Hf3BN2 (space group Immm, No. 71), -1.5% biaxial strain in the (001) plane / CHGNet 0.3.0 (machine-learned potential) (remark: without LO-TO splitting) / ω_max(Γ) 605 cm-1
SrPdO3 (space group C2/m, No. 12) / MACE-MPA-0 (machine-learned potential) (remark: without LO-TO splitting) / ω_max(Γ) 586 cm-1
BaPtCdSn2 (space group Imm2, No. 44) / r2SCAN (remark: without LO-TO splitting) / ω_max(Γ) 166 cm-1
Rb6OTe2 (space group Fm-3m, No. 225) / N12 (remark: without LO-TO splitting) / ω_max(Γ) 284 cm-1
V5W4 (space group P-3m1, No. 164) / PBEsol (remark: without LO-TO splitting) / ω_max(Γ) 289 cm-1
Zr2Ge (space group P4/nmm, No. 129) / LDA (remark: without LO-TO splitting) / ω_max(Γ) 253 cm-1
Mg3Cd3Se2Te4 (space group P3m1, No. 156), +0.5% biaxial strain in the (0001) plane / r2SCAN (remark: without LO-TO splitting) / ω_max(Γ) 301 cm-1
Ti2GaN (space group R-3m, No. 166), +1.5% shear strain between [1-100] and [0001] / r2SCAN (remark: without LO-TO splitting) / ω_max(Γ) 599 cm-1
RbGaGeBrCl5 (space group P1, No. 1) / PBEsol (remark: without LO-TO splitting) / ω_max(Γ) 285 cm-1
Al7P2As3Sb2 (space group R3m, No. 160) / r2SCAN (remark: without LO-TO splitting) / ω_max(Γ) 447 cm-1
LiH (space group R3m, No. 160), -1.5% biaxial strain in the (0001) plane / r2SCAN+D4 (remark: without LO-TO splitting) / ω_max(Γ) 1193 cm-1; vs experiment: unstrained LiH (Fm-3m): highest zone-centre phonon = 592.4 cm⁻¹
GaAl2B2N5 (space group Imm2, No. 44) / r2SCAN (remark: without LO-TO splitting) / ω_max(Γ) 1000 cm-1
Ni5Al3 (space group Cmmm, No. 65), +2% biaxial strain in the (100) plane, other dimensions held / PBEsol (remark: without LO-TO splitting) / ω_max(Γ) 381 cm-1
MgZn3Ge4As8 (space group P1, No. 1) / r2SCAN (remark: without LO-TO splitting) / ω_max(Γ) 316 cm-1
K2CdF6 (space group Fm-3m, No. 225) / PET-MAD-S 1.6 (machine-learned potential) (remark: without LO-TO splitting) / ω_max(Γ) 495 cm-1
HfZr2Cu (space group P4/mmm, No. 123) / PBEsol (remark: without LO-TO splitting) / ω_max(Γ) 181 cm-1
BeCdSe2 (space group Cm, No. 8), at 1 GPa / PBEsol (remark: without LO-TO splitting) / ω_max(Γ) 512 cm-1
GeSb2Te4 (space group R3m, No. 160) / rVV10 (remark: without LO-TO splitting) / ω_max(Γ) 171 cm-1; vs experiment: GeSb2Te4 (alloy, R-3m): highest zone-centre phonon = 172.5 cm⁻¹ (film, Raman scattering at 633 nm)
ordered Ge1.5Sn0.5O3 (space group R-3, No. 148) / MACE-MPA-0 (machine-learned potential) (remark: without LO-TO splitting) / ω_max(Γ) 669 cm-1
InGa3As4 (space group Pmm2) / r2SCAN (remark: without LO-TO splitting) / ω_max(Γ) 264 cm-1
CaIn2Se4 (space group I422, No. 97) / r2SCAN+D3(BJ)-ATM (remark: without LO-TO splitting) / ω_max(Γ) 251 cm-1
CuInSe2 (space group P3m1, No. 156) / PBEsol (remark: without LO-TO splitting) / ω_max(Γ) 225 cm-1; vs experiment: CuInSe2 (I-42d): highest zone-centre phonon = 212 cm⁻¹ (unpolarised far-infrared reflectivity)
HfTiN2S (space group I4mm, No. 107), +1% biaxial strain in the (001) plane / PET-OMAD-S (machine-learned potential) (remark: without LO-TO splitting) / ω_max(Γ) 647 cm-1
Hf2SnS2Se4 (space group P3m1, No. 156), +2% uniaxial strain along [11-20] / MACE-MPA-0+D3(BJ) (machine-learned potential) (remark: without LO-TO splitting) / ω_max(Γ) 307 cm-1